DFT results

MoAu2Cu [P4mm] was studied in DFT (LDA), where its V/N equals 14.8 A^3/atom. Within DFT (PBEsol), Ge2Si [Imm2] (-4.5% [001] uniaxial strain) is found to have a V/N of 21.3 A^3/atom. Within MACE-MPA-0 (machine-learned potential), AgInGeO4 [I-4] is found to have a V/N of 17.4 A^3/atom. YWN3 [Pm] was studied in DFT (PBEsol), where its V/N equals 14.9 A^3/atom. Experiment gives AgAlSe2 (I-42d) a volume of 23.83 Å³/atom (diffraction). Within DFT (PBEsol), AgAlSe2 [P42/m] is found to have a V/N of 28.1 A^3/atom. Within DFT (r2SCAN), ordered In0.6Al0.4Sb0.4As0.6 [R3m] is found to have a V/N of 28.8 A^3/atom. NbRh3Ga2 [P4/mmm] was studied in DFT (r2SCAN), where its V/N equals 14.2 A^3/atom. Within hybrid DFT (HSE06), ordered In0.75Al0.25Sb0.5As0.5 [R3m] ((0001) in-plane biaxial strain of +2.4%) is found to have a V/N of 31.3 A^3/atom. Within DFT (PBEsol), TiSi3O8 [Cmmm] is found to have a V/N of 8.5 A^3/atom. Within OFR2, Mg6AuGa [I4/mmm] is found to have a V/N of 19.5 A^3/atom. Ca2HgCuP2 [P-6m2] was studied in vdW-DF2 (remark: doubtful: it relaxed to a cell whose proportions differ from the given one's by over 8%), where its V/N equals 22.9 A^3/atom. Within SevenNet-0 (machine-learned potential), Pb4SiGe3 [P3m1] (-0.75% biaxial strain in the (10-10) plane) is found to have a V/N of 33.7 A^3/atom. MgCd2ZnO4 [R3m] was studied in DFT (r2SCAN), where its V/N equals 13.9 A^3/atom. Experiment gives unstrained Si (Fd-3m) a volume of 20.02 Å³/atom (diffraction). lonsdaleite Si ((11-20) in-plane biaxial strain of +2%) was studied in spline MEAM (force field), where its V/N equals 20.4 A^3/atom. In3SbSe2 [Immm] (under 0.5 GPa pressure) was studied in HSE12s, where its V/N equals 25.8 A^3/atom. Within DFT (r2SCAN), Mg2CdZn2Se5 [R3m] (+1.5% biaxial strain in the (0001) plane) is found to have a V/N of 25.8 A^3/atom. Within hybrid DFT (HSE06), Zr3ScSb2 [P-4m2] is found to have a V/N of 22.3 A^3/atom. Within DFT (PBEsol), Mo4WRu3 [I4/mmm] is found to have a V/N of 14.8 A^3/atom. VPdGa2 [P4/mmm] was studied in r²SCAN-L, where its V/N equals 14.3 A^3/atom. RbZnSbCl6 [P312] was studied in DFT (r2SCAN), where its V/N equals 31.3 A^3/atom. SrMgZn2H7F [Amm2] was studied in DFT (PBEsol), where its V/N equals 10.9 A^3/atom. HfTaNbC2 [Imm2] ((001) in-plane biaxial strain of +2%) was studied in DFT (r2SCAN), where its V/N equals 14.2 A^3/atom. Within AM05, ordered In0.4Ga0.6Sb [I-4m2] is found to have a V/N of 31.2 A^3/atom. Within PET-OMAD-S (machine-learned potential), AuCu4InSn2 [Pmm2] is found to have a V/N of 17.7 A^3/atom. NbRhZn [I4mm] was studied in DFT (PBEsol), where its V/N equals 14.8 A^3/atom. Measurements on Bi3S3O2 (I4/mmm) find a volume of 20.31 Å³/atom (diffraction). Within r²SCAN+D3(BJ), Bi3S3O2 [I4/mmm] is found to have a V/N of 20.5 A^3/atom. Within HSE03, MgCd2ZnSe4 [R3m] is found to have a V/N of 26.9 A^3/atom. When CaAgP (P-62m) is measured, the volume is 19.93 Å³/atom (diffraction). Within hybrid DFT (HSE06), CaAgP [P63/mmc] is found to have a V/N of 21.0 A^3/atom. YInSe3 [P3m1] was studied in rev-vdW-DF2, where its V/N equals 28.8 A^3/atom. Within DFT (r2SCAN), InO [I4/mmm] is found to have a V/N of 18.3 A^3/atom. As measured, ZnPt3 (Pm-3m) has a volume of 14.75 Å³/atom (diffraction). L12 ZnPt3 [Pm-3m] was studied in DFT (r2SCAN), where its V/N equals 14.8 A^3/atom. In experiments on unstrained TaPd3 (I4/mmm), the volume is 15.01 Å³/atom (diffraction). Within TM, TiAl3-type TaPd3 ((001) in-plane biaxial strain of -1.5%) is found to have a V/N of 14.8 A^3/atom.